Simulation summary

With SCAN+rVV10, we obtain for tetragonal Ta3Se2 (I4/mmm) a volume of 19.4 A^3/atom.
With r2SCAN, we obtain for monoclinic Ag2CdSiSSe3 (Cm) (+1% biaxial strain in the (001) plane) a volume of 24.9 A^3/atom.
Calculations on Mg2CdZnTe4 (Cm) with HSE06 yield a volume of 32.9 A^3/atom.
Calculations on SrRu2O6 (P-31m) (+0.8% biaxial strain in the (10-10) plane) with r2SCAN yield a volume of 13.7 A^3/atom.
Calculations on orthorhombic Zr3NbN4 (Pmm2) with r2SCAN+D3(BJ)-ATM yield a volume of 11.6 A^3/atom.
Calculations on rhombohedral Sr2NiAl (R3m) with r2SCAN+rVV10 yield a volume of 32.1 A^3/atom.
Calculations on Zn2SeTe (Pmn21) with PBEsol yield a volume of 25.0 A^3/atom.
Calculations on hexagonal KLiS (P63/mmc) with PBEsol yield a volume of 22.1 A^3/atom.
With CHGNet 0.3.0 (machine-learned potential), we obtain for BaSrMgMoO6 (F-43m) (at 15 GPa) a volume of 12.1 A^3/atom.
With r2SCAN, we obtain for YZrB4 (P6/mmm) a volume of 11.1 A^3/atom.
With r2SCAN, we obtain for monoclinic CuAl3 (C2/m) a volume of 14.7 A^3/atom.
Calculations on cubic ordered Y3Sn0.5Si0.5C (Fm-3m) with r2SCAN yield a volume of 22.7 A^3/atom.
With rSCAN, we obtain for orthorhombic ordered Mg0.5Hg0.5Te (Pmn21) a volume of 34.7 A^3/atom.
Calculations on tetragonal Ta2Hf5 (I4/mmm) with r2SCAN+D3(BJ)-ATM yield a volume of 21.0 A^3/atom.
With HSE06, we obtain for Tl2AsF5 (I4mm) a volume of 21.0 A^3/atom.
With PBEsol, we obtain for LaMoN3 (Pmc21) (-0.8% uniaxial strain along [010]) a volume of 12.7 A^3/atom.
Calculations on trigonal Zr3S4Te2 (P-3m1) with LDA yield a volume of 23.4 A^3/atom.
Calculations on rhombohedral Ca2Y4SO7 (R3m) with r2SCAN yield a volume of 16.7 A^3/atom.
With PET-OMAD-S (machine-learned potential), we obtain for Th3P4-type Hf3N4 (-1.5% uniaxial strain along [110]) a volume of 10.4 A^3/atom. In the lab, unstrained Hf3N4 (I-43d) shows a volume of 10.75 Å³/atom (diffraction).
With r2SCAN+rVV10, we obtain for Ba2SnI6 (C2/m) a volume of 45.9 A^3/atom.
With PBEsol, we obtain for Ga2BiAsO8 (Cmmm) a volume of 10.7 A^3/atom.
Calculations on γ′-Ni4N (-0.8% biaxial strain in the (001) plane) with r2SCAN yield a volume of 10.0 A^3/atom.
With r2SCAN, we obtain for CuAl2-type AgIn2 a volume of 22.4 A^3/atom. When it is measured, the volume is 22.17 Å³/atom (diffraction).
With SevenNet-l3i5 (machine-learned potential), we obtain for rhombohedral LaCu (R-3m) a volume of 26.1 A^3/atom.